First-principles data

formula & symmetry & case & functional & remark & result & lab value \\
\hline
fluorine (F) & R$\bar{3}$m, No. 166 & - & r²SCAN+D3(BJ) & doubtful: two programs disagree under rVV10 & direction-averaged hole mass m$_h$ (harmonic mean) 4.354 m_e & - \\
chalcopyrite magnesium silicon nitride & I$\bar{4}$2d, No. 122 & (001) biaxial strain, ε = +2.4% & PBEsol & doubtful & direction-averaged hole mass m$_h$ (harmonic mean) 2.168 m_e & - \\
TaYN$_2$O & Fmmm, No. 69 & - & r2SCAN & doubtful & conduction-band effective mass 0.43 m_e & - \\
Al$_2$CuCo$_3$ & P3m1, No. 156 & P = 6 GPa & optB86b-vdW & - & density of states N(E) averaged over approximately E$_F$ ± 0.2 eV 0.925 states/eV per atom; spin polarization near the Fermi level -24.40 %; largest on-site spin moment 1.070 Bohr magnetons & - \\
Au$_2$Cs$_4$AsP & Amm2, No. 38 & - & PBEsol & - & conduction-band effective mass 0.38 m_e & - \\
Mn$_2$SiSe$_4$ & I$\bar{4}$2m, No. 121 & - & LDA & - & net magnetic moment μ 0.00 μB/atom & - \\
LuZn4 & I4/mmm & - & PET-OMAD-S (machine-learned potential) & - & average volume per atom 16.4 Å³/atom & - \\
anticotunnite lithium oxide & - & (100) biaxial strain, ε = -3% & r2SCAN & - & conduction-band effective mass 0.86 m_e & - \\
ZnCdMg$_2$O$_4$ & P3m1, No. 156 & (0001) biaxial strain, ε = +1.2% & PBEsol & - & average volume per atom 13.0 Å³/atom & - \\
NiPtCo$_5$Fe$_5$ & Imm2, No. 44 & - & PBEsol & - & heat of formation -0.02 eV per atom & - \\
HOF & P2$_1$2$_1$2$_1$, No. 19 & - & r²SCAN+D3(BJ) & - & average volume per atom 8.8 Å³/atom & - \\
Lu3PtAu2 & P4/mmm & - & OFR2 & doubtful: it includes the strain energy of another functional's geometry & heat of formation -1.00 eV per atom & - \\
TaEuSe$_4$ & C2/c, No. 15 & - & PBEsol & - & spin polarization near the Fermi level 80.31 %; largest on-site spin moment 6.370 Bohr magnetons & - \\
GaAgP$_2$Se$_6$ & P$\bar{3}$1c, No. 163 & +1% biaxial strain in (0001), no Poisson relaxation & CHGNet 0.3.0+D3(BJ) (machine-learned potential) & - & E(ε) − E(0) 1.182 meV atom⁻¹; mean in-plane normal stress in the tension-positive convention 0.663 GPa & - \\
InCoMn$_2$ & F$\bar{4}$3m, No. 216 & - & LDA (VWN) & doubtful & net magnetic moment μ 0.49 μB/atom & saturation moment per atom = 0.475 μB (polycrystal, 5 K, SQUID) \\
CoRuAgCu & Pmm2 & - & LDA & - & net magnetic moment μ 0.47 μB/atom & - \\